SevenNet-l3i5 (machine-learned potential) predicts that Cs<sub>2</sub>PdAuO<sub>4</sub> [Amm2] (remark: without LO-TO splitting) has a highest-frequency Γ mode without LO–TO splitting of 581 cm^-1.
DFT (r2SCAN) gives BaSrBi2Cu2S6 [Amm2] a mean atomic volume of 23 A^3/atom.
DFT (PBEsol) gives a (311) slab of Ag (7.3 Å film) a surface energy per unit area of 1.2 J m⁻². As measured, Ag (Fm-3m) has a mean surface energy of 1.13 J/m² (solid-vapor interface).
r2SCAN+D3(BJ) predicts that TiOCl [Pmmn] has a density of states within about 0.2 eV of the Fermi energy of 0.513 states/eV per atom.
SevenNet-0 (machine-learned potential) predicts that TiMo<sub>2</sub>Al<sub>2</sub> [P4/mbm] (remark: doubtful: it relaxed to a cell whose proportions differ from the given one's by over 8%; without LO-TO splitting) has a highest-frequency Γ mode without LO–TO splitting of 445 cm^-1.
MACE-MPA-0 (machine-learned potential) predicts that Yb<sub>2</sub>O<sub>2</sub>Se [P-3m1] (remark: doubtful: it relaxed to a cell whose proportions differ from the given one's by over 8%) has a mean atomic volume of 19 A^3/atom. Experiment gives it a volume of 16.41 Å³/atom (diffraction).
HSE06+D3(BJ) gives Ga<sub>2</sub>PbBr<sub>6</sub> [R3] a theoretical largest E<sub>g</sub> near the Fermi energy of 3.409 eV and a theoretical E<sub>LUMO</sub> − E<sub>HOMO</sub> of 3.409 eV.
hybrid DFT (HSE06) gives a (100) slab of Ta<sub>3</sub>Pd [Cmmm] (6.9 Å film) (remark: doubtful: it includes the strain energy of another functional's geometry) a surface energy per unit area of 2.7 J m⁻².
DFT (PBEsol) predicts that Zr3Ga5 [Cmcm] has an E<sub>f</sub> of -0.7 eV per atom.
r2SCAN+SOC predicts that Au substituting for Pd in SrPd4Al8 [C2/m] (1 in 8) has a density of states within about 0.4 eV of the Fermi energy of 0.252 states/eV per atom.
DFT (PBEsol) predicts that Tl<sub>3</sub>InSc<sub>4</sub>O<sub>8</sub> [Pm] has an E<sub>f</sub> of -2.4 eV per atom.
DFT (PBEsol) gives a (010) slab of CoPdAu<sub>2</sub>Sn<sub>4</sub> [C2/m] (4.1 Å film) (remark: doubtful) a density of states within about 0.2 eV of the Fermi energy of 0.622 states/eV per atom.
hybrid DFT (HSE06) predicts that a (110) film of GaGe<sub>2</sub>Bi (about 8 Å thick, with Sb for the outermost Bi) has a theoretical energy gap of 0.0 eV.
EAM (force field) gives Ni2Cu3Ag3Al2 [Pm] a polycrystalline transverse sound velocity of 1.929 km s⁻¹ and a Debye temperature derived from elastic moduli of 265.8 K.
r2SCAN+D4+SOC gives a sheet of AlAsSiS [P3m1] (3 layers) a hole effective mass m<sub>h</sub>* harmonically averaged over directions of 0.182 m_0.
DFT-LDA predicts that Ta substituting for Zr in ZrGeSSe3 [Cmc21] (1 in 6) (remark: doubtful: it includes the strain energy of another functional's geometry) has a substitution energy of 2.4 eV.